First-principles data

crystal  space group  case  expt.  functional  remark  result
monoclinic Co2Fe  C2/m, monoclinic  -1.5% biaxial strain in the (001) plane  -  GGA-PBEsol  -  magnetic moment per atom 1.9 μB/atom
monoclinic ordered Ge0.3125Si0.6875  Pm, monoclinic  -1% biaxial strain in the (001) plane  -  r²SCAN  -  electron effective mass m* 0.26 m_e
monoclinic Al2GaInSc2N6  C2, monoclinic  C2 order with 57% unlike pairs  -  PET-OMat-S (machine-learned potential)  -  volume per atom 11 Å^3/atom
orthorhombic HfZrSr2O6  Amm2, orthorhombic  at 2 GPa  -  GGA-PBE  doubtful  directionally averaged hole effective mass (harmonic mean) 1.317 m_e
MgZn3S2Se2  P3m1  at 8 GPa  -  PBE+D3(BJ)  -  electron effective mass m* 0.18 m_e
tetragonal VZr2MoN4  P4mm, tetragonal  -  -  MACE-MPA-0 (machine-learned potential)  -  lowest zone-centre optic mode frequency (negative when imaginary) 21.24 cm^-1
monoclinic PdPtSi2  P21/m, monoclinic  +1.5% shear strain between [010] and [001]  -  GGA-PBE  -  average nearest-neighbour interatomic distance 2.445 angstrom; shortest center-to-vertex distance in the Pd coordination polyhedron 2.443 angstrom; longest Pd bond length in the first coordination shell 2.924 angstrom
GaAl2B3N6  Cm  -  -  PBE0@PBE  -  calculated minimum vertical band gap 4.191 eV
ferroelectric TaLiO3  R3c, rhombohedral  -  volume 10.57 Å³/atom (293 K, diffraction)  GGA-PBE  -  volume per atom 11 Å^3/atom
rhombohedral AlGaLu2O6  R3, rhombohedral  -  -  PBE+D3  -  directionally averaged hole effective mass (harmonic mean) 2.342 m_e
α-Si3N4  -  -1% uniaxial strain along [0001]  -  PW91  -  directionally averaged hole effective mass (harmonic mean) 1.338 m_e
trigonal Ge5Si  P3m1, trigonal  +2.25% biaxial strain in the (11-20) plane, other dimensions held  -  MACE-MPA-0 (machine-learned potential)  without LO-TO splitting  highest Γ-point phonon frequency 321 cm^-1
tetragonal Ni3Co3Cu2  P4mm, tetragonal  -  -  SCAN  -  density of states within about 0.2 eV of the Fermi energy 0.668 states/eV per atom; spin polarization near E_F -52.42 %; maximum site-projected spin moment 1.959 μB
delafossite AlAuO2  R-3m, rhombohedral  -  -  GGA-PBEsol  doubtful  density of states within about 0.2 eV of the Fermi energy 0.062 states/eV per atom
hexagonal SnSb  P63/mmc, hexagonal  -  -  rSCAN  -  ΔE_f 0.1 eV per atom
tetragonal Ga3Ti2  P4/m, tetragonal  -  -  r²SCAN  -  calculated electronic band gap 0.0 eV
rhombohedral Nb2Hf3C5  R-3m, rhombohedral  +0.8% biaxial strain in the (0001) plane  -  LDA  -  lattice parameter a 3.220 angstrom; cell length c 38.92 angstrom; crystallographic density D_x 11.13 g cm⁻³; average nearest-neighbour interatomic distance 2.260 angstrom; shortest center-to-vertex distance in the Nb coordination polyhedron 2.232 angstrom; longest Nb bond length in the first coordination shell 2.252 angstrom
hexagonal SnTaS2  P63/mmc, hexagonal  +1% biaxial strain in the (0001) plane  -  GGA-PBEsol  -  density of states within about 0.2 eV of the Fermi energy 0.279 states/eV per atom; energy relative to the unstrained structure 2.303 meV/atom; average in-plane stress (tensile positive) 1.926 GPa
Ni2Cu3  I4/mmm  -  -  GGA-PBE  doubtful  density of states within about 0.2 eV of the Fermi energy 0.817 states/eV per atom
cubic WO3  -  +3% biaxial strain in the (001) plane  -  GGA-PBEsol  -  energy relative to the unstrained structure 46.90 meV/atom; average in-plane stress (tensile positive) 17.19 GPa
tetragonal SnSi2  I-4m2, tetragonal  +1.6% biaxial strain in the (110) plane, other dimensions held  -  GFN1-xTB (tight binding)  -  lowest zone-centre optic mode frequency (negative when imaginary) 45.36 cm^-1
cubic TlScCs2Cl6  Fm-3m, cubic  -0.8% biaxial strain in the (001) plane  -  LDA  -  volume per atom 30 Å^3/atom
WMoSe4  -  sheet  -  Stillinger-Weber (force field)  doubtful: the cell may not be fully relaxed; without LO-TO splitting  highest Γ-point phonon frequency 392 cm^-1
trigonal TaW3S4Se4  P3m1, trigonal  -0.8% biaxial strain in the (0001) plane  -  PBE+D3(BJ)  -  volume per atom 19 Å^3/atom
monoclinic Ni2Co3Si10  C2/m, monoclinic  -1.2% biaxial strain in the (001) plane  -  GGA-PBE  -  calculated electronic band gap 0.0 eV
monoclinic V3Bi3N8  Pm, monoclinic  -1.6% uniaxial strain along [100]  -  GGA-PBE  -  energy relative to the unstrained structure 0.878 meV/atom; uniaxial stress σ (positive in tension) -1.052 GPa
orthorhombic Ga2InP3  Imm2, orthorhombic  +1% biaxial strain in the (001) plane  -  GGA-PBEsol  -  volume per atom 22 Å^3/atom
trigonal ordered Ge0.25Si0.75C  P3m1, trigonal  +1.5% biaxial strain in the (0001) plane  -  GGA-PBEsol  -  volume per atom 11 Å^3/atom
hexagonal GeCr4O7  P63, hexagonal  -  -  r²SCAN  -  maximum site-projected spin moment 3.420 μB
NiRuCl6  -  ultrathin sheet, -1% biaxial strain in its plane  -  MACE-MPA-0 (machine-learned potential)  -  lowest zone-centre optic mode frequency (negative when imaginary) 102.1 cm^-1
cubic ordered InSb0.25As0.75  P-43m, cubic  -  -  PBEsol+D3(BJ)  -  Vickers hardness H_V from an empirical formula 3.518 GPa; longitudinal sound velocity v_l (polycrystalline) 3.881 km s⁻¹; transverse elastic wave velocity in the polycrystal 2.006 km s⁻¹; Debye temperature from elastic wave velocities 217.9 K
trigonal Sc2Ge2Te5  P-3m1, trigonal  -  -  LDA  -  calculated electronic band gap 0.7 eV